Simulation summary

| Formula | Symmetry | System | measured | Functional | Remark | Result |
|---|---|---|---|---|---|---|
| TiZn | R-3m | - | - | MACE-MPA-0 (machine-learned potential) | - | volume 16 Å³ per atom |
| TaRuIrCo | Pmmm | +0.8% uniaxial strain along [100] | - | MS2 | - | calculated band gap 0.0 eV |
| YScIn2N4 | Imma | Imma-type order, 62% pairs of dissimilar atoms | - | SCAN | doubtful: it includes the strain energy of another functional's geometry | energy of formation -1.0 eV per atom |
| TiPb3O6 | P4/mmm | - | - | LDA | - | volume 13 Å³ per atom |
| H2NiO2 | P-3m1 | C2/m starting geometry | - | rev-vdW-DF2 | - | shear modulus (Hill average) 41.35 GPa; Young's modulus (Hill average) 102.4 GPa; elastic constant C11 172.5 GPa; elastic constant C12 70.79 GPa; elastic constant C13 28.79 GPa; elastic constant C33 67.89 GPa |
| Mg3La | Fm-3m | - | volume 26.29 Å³/atom (diffraction) | r²SCAN | - | volume 26 Å³ per atom |
| Cd5HgSe2Te4 | P3m1 | - | - | Stillinger-Weber (force field) | - | elastic constant C44 19.54 GPa; Poisson's ratio (Hill average) 0.297; longitudinal speed of sound in a polycrystal 3.459 km/s; transverse speed of sound in a polycrystal 1.859 km/s; elastic Debye temperature 195.2 K |
| CsCl | P63/mmc | - | CsCl (CsCl type, Pm-3m): band gap 8.3 eV (mostly low-temperature values) | HSE06@PBE | - | calculated band gap 5.7 eV |
| TiSi3C4 | P3m1 | on the lattice of HfSi3C4 | - | PBEsol | - | mean distance to the nearest neighbour 1.938 Å; mean distance from the Ti site to its 4 nearest neighbours 2.033 Å |
| Ga3P2As | P3m1 | - | - | PET-OMat-S (machine-learned potential) | - | volume 22 Å³ per atom |
| Mo2S3Te | P3m1 | uniaxially strained by +4.5% along [0001] | - | LDA | - | calculated band gap 0.0 eV |
| gallium monophosphide (GaP) | P-6m2 | - | - | r²SCAN | doubtful: it includes the strain energy of another functional's geometry | energy relative to the wurtzite structure 661.2 meV/atom |
| ZrSe2 | - | sheet, -1.2% uniaxial strain along a shortest lattice vector | - | MACE-MPA-0 (machine-learned potential) | - | lowest optical phonon at the zone centre (negative if imaginary) 122.4 cm⁻¹ |
| AlB5N6 | Amm2 | - | - | GFN1-xTB (tight binding) | doubtful: it relaxed to a cell whose proportions differ from the given one's by over 8% | hole mass (harmonic mean over directions) 1.802 m_e |
| rutile germanium(IV) oxide | P4_2/mnm | - | band gap 4.68 eV (rutile, 10 K, optical absorption) | GW (G0W0@PBE) | - | calculated smallest direct gap 4.053 eV |
| GaAs | P63/mmc | - | - | LDA | - | lowest optical phonon at the zone centre (negative if imaginary) -129.7 cm⁻¹ |